First-principles data

In experiments on YbS (Fm-3m), the zone-centre TO phonon is 199 cm⁻¹ (IR).
Task: estimate the RPBE result for rock-salt YbS (Fm-3m).
Answer: zone-center transverse-optic mode frequency ωTO 195 cm-1

In the lab, MnIrSn (F-43m) shows a volume of 19.69 Å³/atom (diffraction).
Q: What does PBE+D3 give for MnIrSn (F-43m)?
A: The volume per atom is 18.8 Å³ per atom.

When Ta4Na2O11 (R-3c) is measured, a = 6.209, c = 36.619 Å (natrotantite).
Task: estimate the r²SCANh result for rhombohedral Ta₄Na₂O₁₁ (R3̄c, No. 167).
Answer: lattice parameter a 6.197 Å and c lattice constant 36.599 Å

Task: estimate the r²SCAN+D3 result for post-perovskite PtCaO₃.
Answer: calculated minimum direct band gap 1.79 eV

Measurements on SnCaSiO5 (C2/c) find a static permittivity of 11.4 (polycrystal, microwave dielectric measurement).
Task: estimate the PBE result for monoclinic SnCaSiO₅ (C2/c, No. 15).
Answer: static relative permittivity 20.0

Task: estimate the an optimally tuned hybrid with spin-orbit coupling result for rhombohedral cesium trichlorogermanate (R3m, No. 160) (using the r2SCAN-rVV10 relaxed structure).
Answer: calculated minimum direct band gap 3.33 eV

Experiment gives CdSnP2 (I-42d) a band gap of 1.16 eV (chalcopyrite).
Task: estimate the SCAN result for cadmium tin diphosphide chalcopyrite.
Answer: calculated minimum direct band gap 0.68 eV

Task: estimate the PBEsol result for H-phase AlTi₂N.
Answer: C33 302 GPa, C44 134 GPa and C66 128 GPa

In experiments on MnPS3 (C2/m), a = 6.05, b = 10.52, c = 6.8 Å (monoclinic layered, powder, 300 K, diffraction, on the paper's own axes).
Q: What does vdW-DF3-opt2 give for MnPS3 (C2/m)?
A: The lattice parameter a is 5.994 Å, the lattice constant b is 10.396 Å, the c lattice constant is 6.679 Å and the β angle is 107.22 deg.

Experiment gives ErPdBi (F-43m) a Young's modulus of 110 GPa (half-Heusler, polycrystal, spark plasma sintered, PEM).
Task: estimate the r²SCANh result for ErPdBi (F-43m).
Answer: G (polycrystalline average) 45.0 GPa, polycrystalline elastic modulus E 116 GPa, isotropic Poisson ratio ν 0.291, C11 147 GPa, C12 65.5 GPa and C13 65.5 GPa

In experiments on CrB2 (P6/mmm), the bulk modulus is 240.2 GPa (single crystal, 300 K, rectangular parallelepiped resonance).
Task: estimate the PBE result for AlB2-type chromium diboride.
Answer: bulk elastic modulus 258 GPa

In experiments on MgTe (P63mc), the formation enthalpy is -208 kJ/mol (wurtzite (B4), 298 K).
Task: estimate the r2SCAN result for wurtzite magnesium telluride.
Answer: enthalpy of formation -1.06 eV per atom

Measurements on YFeO3 (Pnma) find a band gap of 2.58 eV.
Q: What does G0W0 from r²SCAN give for orthorhombic YFO (at the r2SCAN+U geometry)?
A: The calculated energy band gap is 2.93 eV.

Measurements on Ca2N (R-3m) find a = 3.62 Å.
Task: estimate the PBE+D3 result for rhombohedral calcium subnitride (R3̄m, No. 166).
Answer: lattice parameter a 3.562 Å and c lattice constant 18.780 Å

In experiments on AlTa4C3 (P63/mmc), a = 3.09, c = 23.71 Å (β, 413 MAX phase).
Task: estimate the rVV10 result for AlTa₄C₃ MAX phase.
Answer: lattice parameter a 3.118 Å and c lattice constant 24.842 Å

Q: What does revPBE give for triclinic MnCu₆La₄S₁₀ (P1̄, No. 2) (remark: in its own antiferromagnetic order)?
A: The magnetization M is 0.00 μ_B/atom.